Simulation summary

DFT (PBE) gives cubic intermetallic MgAuAl in No. 216 a mass per unit volume of 6.791 g cm⁻³, a ⟨dNN⟩ of 2.701 Å, a unit-cell edge length a of 6.239 Å and a mean distance between the magnesium site and the 4 closest atoms of 2.701 Å.

DFT (r2SCAN) predicts that monoclinic tantalum iodide Ta₂I in No. 12 has a mass per unit volume of 12.64 g cm⁻³, a ⟨dNN⟩ of 2.731 Å, a unit-cell edge length a of 5.487 Å, a lattice parameter b of 3.510 Å, a cell length c of 6.706 Å and an interaxial angle β in the conventional cell of 96.21 degrees.

DFT (PBE) predicts that trigonal La2 S2 Te1 in No. 164 has a mass per unit volume of 5.121 g cm⁻³, a ⟨dNN⟩ of 2.959 Å, a unit-cell edge length a of 4.740 Å, a cell length c of 7.826 Å and a mean distance between the lanthanum site and the 4 closest atoms of 2.852 Å.

DFT (PBE) predicts that rhombohedral Mg5 S1 Te4 in No. 160 has a mass per unit volume of 3.449 g cm⁻³, a ⟨dNN⟩ of 2.703 Å, a unit-cell edge length a of 4.481 Å, a cell length c of 55.16 Å and a mean distance between the magnesium site and the 4 closest atoms of 2.752 Å.

DFT (PBE) predicts that orthorhombic scandium cobalt carbide Sc₃CoC₄ in No. 71 has a mass per unit volume of 4.521 g cm⁻³, a ⟨dNN⟩ of 1.873 Å, a unit-cell edge length a of 3.431 Å, a lattice parameter b of 4.332 Å, a cell length c of 11.96 Å and a mean distance between the cobalt site and the 4 closest atoms of 2.060 Å. As measured, it has a = 3.395, b = 4.375, c = 11.997 Å (high-temperature orthorhombic, single crystal, 300 K, single-crystal X-ray diffraction, on the paper's own axes).

DFT (PBEsol) predicts that cubic intermetallic LiDyPd₄ in No. 216 ((001)-plane biaxial strain: -0.75%) has a mass per unit volume of 9.671 g cm⁻³, a ⟨dNN⟩ of 2.756 Å, a shortest Pd–neighbor distance in the first coordination shell of 2.601 Å, a longest Pd–X distance (X = first-shell neighbor) of 2.635 Å and an εzz (z normal to the (001) plane) of 0.779 %.

rev-vdW-DF2 predicts that trigonal Bi1 Ge2 Sb1 Se5 in No. 156 has a mass per unit volume of 6.277 g cm⁻³, a ⟨dNN⟩ of 2.830 Å, a unit-cell edge length a of 4.056 Å, a cell length c of 16.17 Å and a mean distance between the bismuth site and the 6 closest atoms of 2.971 Å.

DFT (r2SCAN) gives rhombohedral AlP (aluminium phosphide) in No. 166 a mass per unit volume of 3.203 g cm⁻³, a ⟨dNN⟩ of 2.744 Å, a unit-cell edge length a of 2.796 Å, a cell length c of 13.31 Å and a mean distance between the phosphorus site and the 12 closest atoms of 2.770 Å. In the lab, AlP (cubic, F-43m) shows a density of 2.4 g/cm³ (300 K).

DFT (PBEsol) predicts that Pb3SiO8 in C2/m has a mass per unit volume of 8.786 g cm⁻³, a ⟨dNN⟩ of 1.944 Å, a unit-cell edge length a of 9.334 Å, a lattice parameter b of 6.448 Å, a cell length c of 4.884 Å and an interaxial angle β in the conventional cell of 90.10 degrees.

DFT (PBEsol) gives Zn2SSe in P63mc a mass per unit volume of 4.825 g cm⁻³, a ⟨dNN⟩ of 2.353 Å, a unit-cell edge length a of 3.885 Å, a cell length c of 12.73 Å and a mean distance between the zinc site and the 4 closest atoms of 2.383 Å.

DFT (PBEsol) gives rhombohedral copper zinc oxide CuZnO₂ in No. 160 a mass per unit volume of 5.830 g cm⁻³, a ⟨dNN⟩ of 1.946 Å, a unit-cell edge length a of 3.196 Å, a cell length c of 31.10 Å and a mean distance between the copper site and the 4 closest atoms of 1.943 Å.

DFT (PBEsol) predicts that rhombohedral O6 Pt3 Te1 in No. 146 has a mass per unit volume of 10.39 g cm⁻³, a ⟨dNN⟩ of 2.025 Å, a unit-cell edge length a of 5.103 Å, a cell length c of 17.20 Å and a mean distance between the platinum site and the 6 closest atoms of 2.199 Å.

DFT (PBEsol) gives tetragonal Cl6 Cs1 Ge2 Rb1 in No. 123 a mass per unit volume of 3.393 g cm⁻³, a ⟨dNN⟩ of 2.810 Å, a unit-cell edge length a of 5.205 Å, a cell length c of 10.41 Å and a mean distance between the germanium site and the 6 closest atoms of 2.603 Å.

DFT (PBEsol) gives 2H-CuAlO2 in P63/mmc a mass per unit volume of 5.136 g cm⁻³, a ⟨dNN⟩ of 1.867 Å, a unit-cell edge length a of 2.848 Å, a cell length c of 11.28 Å and a mean distance between the aluminum site and the 6 closest atoms of 1.907 Å. In the lab, it shows a = 2.863, c = 11.314 Å. In the lab, CuAlO2 (delafossite, R-3m) shows a density of 5.06 g/cm³.

DFT (r2SCAN) gives PbSiGe2 in Cm (P1 order with 50% unlike pairs) a mass per unit volume of 6.023 g cm⁻³, a ⟨dNN⟩ of 2.484 Å, a unit-cell edge length a of 7.241 Å, a lattice parameter b of 4.174 Å, a cell length c of 7.353 Å and an interaxial angle β in the conventional cell of 109.2 degrees.

DFT (PBE) predicts that ilmenite ferrous titanate has a mass per unit volume of 4.776 g cm⁻³, a ⟨dNN⟩ of 1.939 Å, a unit-cell edge length a of 5.090 Å, a cell length c of 14.11 Å and a mean distance between the titanium site and the 6 closest atoms of 2.004 Å. Experiment gives it a density of 4.786 g/cm³ (ilmenite, 293 K) and a = 5.082, c = 14.027 Å (ilmenite).

DFT (PBEsol) predicts that AuBiS2 in P3m1 has a mass per unit volume of 7.496 g cm⁻³, a ⟨dNN⟩ of 2.575 Å, a cell length c of 6.917 Å and a S-site bond distance averaged over the first neighbor shell of 2.614 Å.

DFT (r2SCAN) predicts that Ti3ZrO8 in Cmmm has a mass per unit volume of 5.185 g cm⁻³, a ⟨dNN⟩ of 2.083 Å, a unit-cell edge length a of 6.866 Å, a lattice parameter b of 9.762 Å, a cell length c of 3.467 Å and a mean distance between the titanium site and the 8 closest atoms of 2.096 Å.

DFT (r2SCAN) gives Nb2O5 in Cm a mass per unit volume of 4.915 g cm⁻³, a unit-cell edge length a of 12.69 Å, a lattice parameter b of 7.002 Å, a cell length c of 7.159 Å, an interaxial angle β in the conventional cell of 122.1 degrees and a Nb-site bond distance averaged over the first neighbor shell of 2.020 Å. As measured, Nb2O5 (phase not stated) has a density of 4.6 g/cm³ (given as specific gravity).

DFT (PBEsol) gives NbZrC2 in P4/nmm a mass per unit volume of 7.307 g cm⁻³, a ⟨dNN⟩ of 2.231 Å, a unit-cell edge length a of 3.226 Å, a cell length c of 9.093 Å and a mean distance between the niobium site and the 6 closest atoms of 2.259 Å.

DFT (PBE) predicts that W in Fm-3m has a mass per unit volume of 18.61 g cm⁻³, a ⟨dNN⟩ of 2.852 Å, a unit-cell edge length a of 4.034 Å and a mean distance between the tungsten site and the 12 closest atoms of 2.852 Å. In the lab, W (Im-3m) shows a density of 19000 kg/m³ (293 K). In the lab, W (γ (fcc, A1), Fm-3m) shows a = 4.13 Å (film, 298 K).

DFT (PBEsol) predicts that SrTe2 in I4/mcm has a mass per unit volume of 5.671 g cm⁻³, a ⟨dNN⟩ of 2.998 Å, a unit-cell edge length a of 6.923 Å, a cell length c of 8.378 Å and a Te-site bond distance averaged over the first neighbor shell of 2.804 Å.

DFT (PBEsol) predicts that trigonal lanthanum scandium indium oxide LaScIn₂O₆ in No. 164 has a mass per unit volume of 5.977 g cm⁻³, a ⟨dNN⟩ of 2.146 Å, a unit-cell edge length a of 3.659 Å, a cell length c of 12.21 Å and a mean distance between the scandium site and the 6 closest atoms of 2.258 Å.

DFT (PBE) predicts that calcite-type nickel(II) carbonate (ferromagnetic (10-10) planes stacked antiferromagnetically) has a mass per unit volume of 4.277 g cm⁻³ and a ⟨dNN⟩ of 1.454 Å. In experiments on NiCO3 (R-3c), the density is 4.3886 g/cm³ (X-ray density).